First-principles data

According to rev-vdW-DF2, VZr2Se6 (P-3m1, No. 164) has a volumetric mass density of 5.612 g/cm3, a mean nearest-neighbour (NN) spacing of 2.636 Å, a unit-cell edge length a of 3.661 Å, a lattice constant c of 18.02 Å and a mean distance d_avg of the 6 nearest atoms from the Zr site of 2.678 Å.

At the DFT-PBEsol level, WMo (Cmmm, No. 65) shows a volumetric mass density of 15.00 g/cm3, a mean nearest-neighbour (NN) spacing of 2.717 Å, a unit-cell edge length a of 3.138 Å, a cell parameter along the b axis of 4.437 Å, a lattice constant c of 4.448 Å and a minimum nearest-neighbour distance for W of 2.717 Å.

According to DFT-PBEsol, Mn2NF (R-3m, No. 166) (remark: not the ground state) has a volumetric mass density of 5.854 g/cm3, a mean nearest-neighbour (NN) spacing of 1.906 Å, a unit-cell edge length a of 2.832 Å, a lattice constant c of 17.51 Å and a mean distance d_avg of the 4 nearest atoms from the Mn site of 1.920 Å.

At the DFT-PBE level, In4ISe2S (Cm) shows a volumetric mass density of 5.009 g/cm3, a mean nearest-neighbour (NN) spacing of 2.782 Å, a unit-cell edge length a of 11.93 Å, a cell parameter along the b axis of 7.036 Å, a lattice constant c of 8.463 Å and a conventional-cell β of 133.6 degrees.

According to DFT-PBE, ScYAl2O6 (P4/mmm, No. 123) has a volumetric mass density of 4.732 g/cm3, a mean nearest-neighbour (NN) spacing of 1.984 Å, a unit-cell edge length a of 3.680 Å, a lattice constant c of 7.357 Å and a mean distance d_avg of the 12 nearest atoms from the Sc site of 2.587 Å.

According to rev-vdW-DF2, lithium metaarsenite (P4mm, No. 99) has a volumetric mass density of 3.874 g/cm3, a mean nearest-neighbour (NN) spacing of 1.927 Å, a unit-cell edge length a of 3.648 Å, a lattice constant c of 3.668 Å and a mean distance d_avg of the 4 nearest atoms from the As site of 1.981 Å.

At the DFT-PBE level, CSi7 (R3, No. 146) shows a volumetric mass density of 2.715 g/cm3, a mean nearest-neighbour (NN) spacing of 2.093 Å, a unit-cell edge length a of 8.829 Å, a lattice constant c of 5.669 Å and a mean distance d_avg of the 4 nearest atoms from the C site of 1.978 Å.

According to DFT-PBEsol, pyrochlore Y2Mn2O7 (+2% biaxial strain in the (110) plane) has a volumetric mass density of 5.407 g/cm3, a mean nearest-neighbour (NN) spacing of 1.976 Å, a minimum distance from Mn to its nearest neighbors of 1.892 Å, a longest center-to-vertex distance in the Mn coordination polyhedron of 1.940 Å and an out-of-plane strain ε⊥ for the (110) orientation of -1.382 %.

At the DFT-PBE level, CaPbF4 (R-3m) shows a volumetric mass density of 5.608 g/cm3, a mean nearest-neighbour (NN) spacing of 2.426 Å, a unit-cell edge length a of 4.079 Å, a lattice constant c of 19.93 Å and a mean distance d_avg of the 8 nearest atoms from the Ca site of 2.439 Å.

Experimentally, VPt2 (Immm) has a = 2.73, b = 3.8, c = 8.323 Å (diffraction, on the paper's own axes). According to DFT-PBEsol, MoPt2-type VPt2 (Immm, No. 71) has a volumetric mass density of 17.24 g/cm3, a mean nearest-neighbour (NN) spacing of 2.673 Å, a unit-cell edge length a of 2.706 Å, a cell parameter along the b axis of 3.784 Å, a lattice constant c of 8.300 Å and a mean distance d_avg of the 12 nearest atoms from the Pt site of 2.721 Å.

According to DFT-PBE, ZrSi5C3Ge3 (P3m1, No. 156) has a volumetric mass density of 4.041 g/cm3, a mean nearest-neighbour (NN) spacing of 2.078 Å, a unit-cell edge length a of 3.527 Å, a lattice constant c of 18.52 Å and a mean distance d_avg of the 3 nearest atoms from the Zr site of 2.169 Å.

According to DFT-PBE, YInAlN3 (P-3m1) (P-3m1 order with 33% unlike pairs) has a volumetric mass density of 6.242 g/cm3, a mean nearest-neighbour (NN) spacing of 2.262 Å, a unit-cell edge length a of 3.263 Å and a lattice constant c of 15.73 Å.

According to PBE+D3(BJ), As3InS3Se3 (R3m, No. 160) has a volumetric mass density of 5.162 g/cm3, a mean nearest-neighbour (NN) spacing of 2.606 Å, a unit-cell edge length a of 3.746 Å, a lattice constant c of 53.42 Å and a mean distance d_avg of the 6 nearest atoms from the As site of 2.659 Å.

According to DFT-PBE, InAlN2 (P3m1) has a volumetric mass density of 5.314 g/cm3, a mean nearest-neighbour (NN) spacing of 1.986 Å, a unit-cell edge length a of 3.344 Å, a lattice constant c of 10.96 Å and a mean distance d_avg of the 4 nearest atoms from the In site of 2.133 Å.

According to DFT-PBE, TaNbCo4 (F-43m, No. 216) (-0.8% uniaxial strain along [001]) has a volumetric mass density of 11.19 g/cm3, a mean nearest-neighbour (NN) spacing of 2.500 Å, a minimum distance from Ta to its nearest neighbors of 2.769 Å, a longest center-to-vertex distance in the Ta coordination polyhedron of 2.907 Å and an average transverse strain of 0.259 %.

In the lab, In (A6, I4/mmm) shows a density of 7.31 g/cm³ (298 K). At the DFT-PBE level, indium (Pm-3m, No. 221) (remark: doubtful) shows a volumetric mass density of 6.410 g/cm3, a mean nearest-neighbour (NN) spacing of 3.098 Å and a mean distance d_avg of the 6 nearest atoms from the In site of 3.098 Å.

According to DFT-PBE, SnPO3 (P21/c) has a volumetric mass density of 3.092 g/cm3, a mean nearest-neighbour (NN) spacing of 1.668 Å, a unit-cell edge length a of 5.579 Å, a cell parameter along the b axis of 8.396 Å, a lattice constant c of 10.62 Å and a conventional-cell β of 121.4 degrees.

In the lab, GaSb (sphalerite, F-43m) shows a density of 5.619 g/cm³. According to DFT-PBE, wurtzite GaSb (P63mc) has a volumetric mass density of 5.295 g/cm3, a mean nearest-neighbour (NN) spacing of 2.689 Å, a unit-cell edge length a of 4.382 Å, a lattice constant c of 7.224 Å and a mean distance d_avg of the 4 nearest atoms from the Sb site of 2.692 Å.

At the DFT-r2SCAN level, cubic perovskite CaHfO3 (Pm-3m) (at 1.5 GPa) shows a volumetric mass density of 6.625 g/cm3.

According to DFT-PBE, CrMo5N6 (P-3m1, No. 164) has a volumetric mass density of 8.752 g/cm3, a mean nearest-neighbour (NN) spacing of 2.143 Å, a unit-cell edge length a of 2.837 Å, a lattice constant c of 16.77 Å and a mean distance d_avg of the 6 nearest atoms from the Cr site of 2.054 Å.

According to DFT-r2SCAN, YLuO3 (P3m1, No. 156) has a volumetric mass density of 7.868 g/cm3, a mean nearest-neighbour (NN) spacing of 2.246 Å, a unit-cell edge length a of 3.620 Å, a lattice constant c of 5.800 Å and a mean distance d_avg of the 4 nearest atoms from the Lu site of 2.183 Å.

In experiments on PdSe2 (distorted pyrite-type orthorhombic, Pbca), the density is 6.77 g/cm³. According to rev-vdW-DF2, 1T-palladium diselenide (P-3m1, No. 164) has a volumetric mass density of 7.359 g/cm3, a mean nearest-neighbour (NN) spacing of 2.543 Å, a unit-cell edge length a of 3.779 Å, a lattice constant c of 4.823 Å and a mean distance d_avg of the 3 nearest atoms from the Se site of 2.543 Å.

According to DFT-PBEsol, GeTiO4 (P-4m2, No. 115) has a volumetric mass density of 5.260 g/cm3, a mean nearest-neighbour (NN) spacing of 1.853 Å, a unit-cell edge length a of 3.298 Å, a lattice constant c of 5.353 Å and a mean distance d_avg of the 4 nearest atoms from the Ti site of 1.855 Å.

At the DFT-PBEsol level, YNb (Pm-3m) shows a volumetric mass density of 6.758 g/cm3, a mean nearest-neighbour (NN) spacing of 3.073 Å, a unit-cell edge length a of 3.548 Å and a minimum nearest-neighbour distance for Nb of 3.073 Å.